Q: What does MACE-MPA-0 (machine-learned potential) give for Al3GaTi2O10 (Cm)?
A: The ΔHf is -2.98 eV per atom.

Task: estimate the r2SCAN result for epsilon-HFeO₂.
Answer: a-axis lattice constant 3.011 Å, b lattice parameter 4.444 Å, cell parameter along the c axis 5.000 Å, density ρ 4.410 g/cm3, avg. NN distance rNN 1.398 Å and minimum distance between any two atoms 1.008 Å
Experiment gives it a = 2.994, b = 4.432, c = 4.937 Å (diffraction, on the paper's own axes). Experiment gives HFeO2 (goethite (α), Pnma) a density of 4.28 g/cm³.

Task: estimate the LDA result for a (100) slab of Cd₅S₂Te₃ (Imm2) (6.6 Å slab).
Answer: EA 4.14 eV

Q: What does r2SCAN give for a (010) slab of Sn₅PbSe₆ (C2/m) (6.3 Å slab)?
A: The calculated band gap is 0.00 eV.

Task: estimate the HSE06 result for a (112̄0) slab of InScS₂ (R3̄m) (5.5 Å slab).
Answer: EA 3.33 eV

Task: estimate the r2SCAN result for the (010) surface of HfSb2 (Pnnm) (18.7 Å film).
Answer: calculated band gap 0.00 eV

Q: What does PBEsol give for the (10-10) surface of MnFeSi (P-62m) (21.8 Å film)?
A: The electronic DOS in a window of about ±0.2 eV centered on the Fermi energy is 0.788 states/eV per atom, the spin polarization near the Fermi level is 16.14 % and the highest spin moment of any atom is 3.153 Bohr magnetons.

Q: What does r2SCAN give for a neutral In vacancy (V_In) in InAg₂BaSe₄ (I4̄2m) (periodic cell with 32 atoms)?
A: The average outward relaxation of the first-neighbor shell around the defect is 0.028 Å and the largest displacement of a host atom is 0.085 Å.

Q: What does r2SCAN give for the (001) surface of NiSb2 (Pa-3) (12.4 Å film)?
A: The surface formation energy is 0.64 J m⁻².

Task: estimate the PET-MAD-S 1.6 (machine-learned potential) result for Se substituting for S (Se_S) in alpha-SnS (site fraction 1/16).
Answer: energy of substitution 0.14 eV

Q: What does r2SCAN give for Ba8Cu3Au3Zn2 (Fmm2)?
A: The electronic DOS in a window of about ±0.4 eV centered on the Fermi energy is 0.750 states/eV per atom and the Ba₄Au₃Zn–Ba₄Cu₃Zn mixing energy (Pmm2 endmembers as reference) is 0.034 meV per atom.

Q: What does r²SCAN+SOC give for In₂Pt₃PdCa₄ (P1) (remark: doubtful: it includes the strain energy of another functional's geometry)?
A: The ΔHf is -0.91 eV per atom.

Task: estimate the HSE06 result for a (100) slab of MgCs₂Cl₄ (I4/mmm) (10.1 Å slab).
Answer: EA 1.15 eV

Task: estimate the SOGGA result for a (112̄0) slab of AgMgCl₃ (R3̄) (13.0 Å slab) (remark: doubtful: it includes the strain energy of another functional's geometry).
Answer: surface formation energy 0.23 J m⁻²

Task: estimate the TASK result for a (0001) slab of Mo₆Nb (R3̄m) (19.1 Å slab).
Answer: electronic DOS in a window of about ±0.2 eV centered on the Fermi energy 0.599 states/eV per atom

Task: estimate the LDA result for a neutral native Mg interstitial (Mgᵢ) in W₄Zn₃MgO₁₆ (P2) (24-atom supercell, referenced to the pure elements) (remark: doubtful: it includes the strain energy of another functional's geometry).
Answer: ΔEf -0.38 eV